Simulation summary

When Ni(SeO$_3$)$_2$ [P2$_1$/c] is calculated with r2SCAN+U (remark: without LO-TO splitting), the maximum zone-center phonon frequency (no LO-TO splitting) is 810 cm^-1.

We ran r²SCAN on LaMgB3O7 [Cmme] (remark: without LO-TO splitting) and found that its maximum zone-center phonon frequency (no LO-TO splitting) is 1192 cm^-1.

When CeMg2H7 [P41212] is calculated with r²SCAN (remark: without LO-TO splitting), the maximum zone-center phonon frequency (no LO-TO splitting) is 1331 cm^-1.

We ran r2SCAN+rVV10 on Al$_2$Si$_4$O$_{10}$(O$_2$) [P$\bar{1}$] (remark: without LO-TO splitting) and found that its maximum zone-center phonon frequency (no LO-TO splitting) is 1126 cm^-1.

When NbVO$_4$ [Cmm2] is calculated with r2SCAN+U (remark: without LO-TO splitting), the maximum zone-center phonon frequency (no LO-TO splitting) is 796 cm^-1.

We ran r²SCAN on Ba$_2$CuWO$_6$ [I4/mmm] (remark: without LO-TO splitting) and found that its maximum zone-center phonon frequency (no LO-TO splitting) is 820 cm^-1. In the lab, Ba2CuWO6 (I4/m) shows a highest zone-centre phonon of 836.5 cm⁻¹ (polycrystal, 295 K, Raman).

When Cd$_5$TeS$_4$ [R3m] is calculated with r2SCAN+rVV10 (remark: without LO-TO splitting), the maximum zone-center phonon frequency (no LO-TO splitting) is 296 cm^-1.

We ran r²SCAN on Th(AsO4)F [C2/m] (remark: without LO-TO splitting) and found that its maximum zone-center phonon frequency (no LO-TO splitting) is 911 cm^-1.

We ran r²SCAN on zircon-type erbium phosphate (remark: without LO-TO splitting) and found that its maximum zone-center phonon frequency (no LO-TO splitting) is 1065 cm^-1. Experiment gives it a highest zone-centre phonon of 1060 cm⁻¹ (single crystal, 295 K, polarised Raman scattering).

When strontium copper tungstate [I4/m] is calculated with r²SCAN (remark: without LO-TO splitting), the maximum zone-center phonon frequency (no LO-TO splitting) is 842 cm^-1. In experiments on it, the highest zone-centre phonon is 857 cm⁻¹ (polycrystal, 295 K, Raman).

We ran r2SCAN+rVV10 on TaIrSe4 [Cm] (remark: without LO-TO splitting) and found that its maximum zone-center phonon frequency (no LO-TO splitting) is 290 cm^-1.

We ran r2SCAN+U on MgScMoO$_4$ [Imma] (remark: without LO-TO splitting) and found that its maximum zone-center phonon frequency (no LO-TO splitting) is 629 cm^-1.